Computed values

Crystal  Symmetry  Case  experimental value  Theory  Remark  Result
rock-salt NaCl  Fm-3m  (110) surface, 18.1 Å film  NaCl (Fm-3m): surface energy = 0.3 J/m² (single crystal)  PET-OMat-S (machine-learned potential)  -  surface energy σ 0.32 J/m^2
orthorhombic tantalum pentoxide  Cmmm, #65  -  Ta2O5 (Amm2): band gap = 4.0 eV (powder, diffuse reflectance)  HSE06@PBE  -  computed lowest direct band-gap energy E_dir 4.580 eV
monoclinic Ga2Ge2O7  C2/c, #15  (001) slab, 9.3 Å slab  -  SCAN  doubtful: it includes the strain energy of another functional's geometry  surface energy σ 1.07 J/m^2
TaAsBr  R3m  -  -  PBE+rVV10L  -  D(E) averaged from about 0.2 eV below to about 0.2 eV above EF 0.959 states/eV per atom; mean magnitude of the group velocity on the Fermi surface 2.100 10⁵ m/s
trigonal TiNbN2  P3m1, #156  (11-20) slab, 6.4 Å slab  -  PBE  -  D(E) averaged from about 0.2 eV below to about 0.2 eV above EF 0.592 states/eV per atom
tiemannite (mercury selenide)  -  neutral mercury antisite on the selenium site (Hg_Se), calculated in a cell of 32 atoms  -  PBEsol  -  mean outward relaxation of the nearest neighbours around the defect 0.213 angstrom; maximum change in position of a host atom 0.213 angstrom
eta2-AlCu  C2/m  Ag substituting for Cu (site 3 of 3), 1 in 15  -  PBE  -  D(E) averaged from about 0.4 eV below to about 0.4 eV above EF 0.195 states/eV per atom
hcp iridium  -  -  -  r2SCAN  -  D(E) averaged from about 0.2 eV below to about 0.2 eV above EF 1.177 states/eV per atom; mean magnitude of the group velocity on the Fermi surface 5.316 10⁵ m/s